First-principles data

compound	space group	system	theory	computed minimum direct band gap [eV]	experiment
Sn3SSe5	P31m	sheet, 2 layers	r2SCAN+D3(BJ)	1.268	bulk Sn3SSe5 (alloy, P-3m1): optical gap = 1.41 eV (300 K, piezoreflectance)
bismuth tellurochloride	P63mc	two-dimensional crystal, number of layers: 2	r2SCAN+D3(BJ)	1.420	bulk BiTeCl (polar hexagonal layered, P63mc): band gap = 0.7 eV (optical spectroscopy)
antimony telluride	R-3m	two-dimensional crystal, thickness 1 layer	PBE+D3	0.917	-
yttrium niobate (001)	P2/c	10.5 Å slab	HSE06@PBE	5.620	YNbO4 (C2/c): optical gap = 4.4 eV (at an unstated temperature, from Tauc plots of transmittance, on a single crystal)
α-potassium bifluoride (100)	I4/mcm	14.0 Å slab	PBE0@PBE	9.777	-
lonsdaleite silicon (10-10)	-	10.0 Å thick hydrogen-passivated film	PBEsol	0.703	bulk Si (phase not stated): smallest direct gap = 3.4 eV (4.2 K, at the Γ point)
ordered AlAs0.5Sb0.5	P3m1	-	HSEsol	0.893	-
InGaN2	I-42d	(110) surface, 5.1 Å film	HSE06@PBE	1.559	In0.5Ga0.5N (alloy, wurtzite, P63mc): band gap = 1.75 eV (film, 295 K, optical absorption)
rutile hafnium oxide (110)	P42/mnm	6.9 Å slab	HSE06	5.586	bulk HfO2 (monoclinic, P21/c): smallest direct gap = 5.61 eV (powder, 300 K, diffuse reflectance)
ordered RuGe0.5Si0.5	P21	-	PBE	0.292	RuGe0.5Si0.5 (alloy, P213): band gap = 0.2 eV (electrical transport)
zinc metastannate (001)	C2/m	12.0 Å slab	HSE06@PBE	3.062	bulk ZnSnO3 (R-3): band gap = 3.7 eV (powder, optical absorption)
AlPO4	P21	(001) surface, 13.4 Å film	PBEsol	4.692	-
Y2TeO6 (10-11)	R-3	4.9 Å slab	HSE06@PBE	4.841	-
ordered Ga0.2Al0.8P	Imm2	-	HSE06@PBE	2.345	-
2H-tin disulfide	P-3m1	-	PBE+D3	1.778	smallest direct gap = 2.88 eV (optical measurement)
antifluorite potassium selenide (111)	-	17.2 Å slab	HSE06@PBE	3.058	-
MoSSe	P63mc	two-dimensional crystal, thickness 1 layer	LDA	1.684	-
Hg3Zn2SeTe4 (010)	Cm	4.5 Å slab	r2SCAN	1.837	-
AlBNP (11-20)	P3m1	9.5 Å slab	MS2	1.991	-
Al2BAs3 (11-20)	P3m1	5.7 Å slab	PBE	0.160	-
Sc4AlN5	Immm	(010) surface, 8.9 Å film	HSE03	1.238	-
ordered GaP0.5Sb0.5 (11-20)	P3m1	6.2 Å slab	PBE	0.861	-
In5Sb4Bi (100)	Imm2	4.7 Å slab	PBEsol	1.158	-
hexagonal gallium phosphide (11-20)	-	15.3 Å slab	PBEsol	1.624	GaP (P63mc): band gap = 2.19 eV (nanostructure, film, 10 K, photoluminescence excitation)